DFT results

trigonal hafnium titanium sulfide HfTi2S6 (#162), -1.5% biaxial strain in the (0001) plane by TPSS => calculated band gap 0.2 eV
NiAs-type AlAs (P63/mmc), -2.4% biaxial strain in the (0001) plane by SCAN => volume 18 Å³/atom; vs experimental value: unstrained AlAs (F-43m): volume 22.67 Å³/atom (diffraction)
tetragonal Y2SiTe (#123) by PET-OMAD-S (machine-learned potential) => volume 26 Å³/atom
hexagonal aluminum (Al) (#191) by hybrid DFT (HSE06) => density of states within about 0.2 eV of the Fermi level 0.404 states/eV per atom, mean Fermi velocity 14.85 10⁵ m/s
orthorhombic Ba2Sc2AsP (#74) by DFT (r2SCAN) => formation energy -1.1 eV/atom
Rb3Ag2I5 (Immm) by DFT (PBEsol) (remark: without LO-TO splitting) => highest zone-center phonon frequency 133 cm-1
monoclinic copper chloride CuCl3 (#12) by r²SCAN+D3(BJ) => shortest distance from Cu to its first shell of neighbours 2.326 Å, longest distance from Cu to its first shell of neighbours 2.332 Å
orthorhombic In2Al2AsSb3 (#25) by DFT (PBEsol) => mean electron effective mass 0.04 m_e
orthorhombic intermetallic SrMg (#51) by AM05 => volume 36 Å³/atom
monoclinic strontium cadmium lead sulfide Sr2CdPbS4 (#10) by DFT (r2SCAN) => static dielectric constant 28
tetragonal intermetallic Hf2Co4AgAu (#139) by DFT (r2SCAN) => density 13.17 g/cm³, mean distance to the nearest neighbour 2.674 Å, lattice constant a 5.628 Å, lattice constant c 7.144 Å, mean distance from Au to its 12 nearest neighbours 2.721 Å, mean distance from Ag to its 12 nearest neighbours 2.721 Å
rhombohedral Sc2PC (#166) by MACE-MPA-0 (machine-learned potential) => elastic constant C44 100.4 GPa, Poisson's ratio (Hill average) 0.279, longitudinal speed of sound in a polycrystal 7.854 km/s, transverse speed of sound in a polycrystal 4.348 km/s, elastic Debye temperature 578.9 K
orthorhombic Rb4AlGa3Si2Ge2 (#44) by DFT (r2SCAN) => mean distance from Al to its 3 nearest neighbours 2.452 Å
monoclinic K2CuF2Br2 (#12) by r²SCAN+rVV10 => volume 22 Å³/atom
FrRb2Ag3Bi2 (R-3m) by DFT (r2SCAN) => static dielectric constant 13
tetragonal intermetallic Ta3ZrW2 (#123) by DFT (PBEsol) (remark: without LO-TO splitting) => highest zone-center phonon frequency 186 cm-1
HgZn3S4 (Cm) by DFT (PBEsol) => volume 21 Å³/atom
rhombohedral ZrSHCl (#160), +2.4% uniaxial strain along [1-100], other dimensions held by r²SCAN+D3(BJ) => mean distance to the nearest neighbour 2.319 Å, shortest distance from Cl to its first shell of neighbours 2.638 Å, longest distance from Cl to its first shell of neighbours 2.730 Å
CsKSeF6 (P312) by HSE06+BSE => binding energy of the lowest direct exciton 2.465 eV, energy of the lowest bright exciton 3.401 eV, refractive index at 589 nm with excitons 1.585
trigonal Ga2AlPSb2 (#156), +0.75% uniaxial strain along [1-100] by DFT (PBEsol) => density of states within about 0.2 eV of the Fermi level 0.047 states/eV per atom, energy relative to the unstrained cell 0.365 meV/atom, uniaxial stress, positive in tension 0.612 GPa
tetragonal intermetallic Pt2CuAl (#123) by MS-PBEl => density of states within about 0.2 eV of the Fermi level 0.186 states/eV per atom, mean Fermi velocity 5.740 10⁵ m/s
monoclinic Sb4S5 (#4) by HSE06+D3(BJ) => calculated smallest direct gap 2.215 eV
trigonal intermetallic V2Fe (#164) by DFT (PBEsol) (remark: without LO-TO splitting) => highest zone-center phonon frequency 316 cm-1
tetragonal GeSi2 (#119), -1.2% uniaxial strain along [001] by DFT (PBEsol) => energy relative to the unstrained cell 1.038 meV/atom, uniaxial stress, positive in tension -1.311 GPa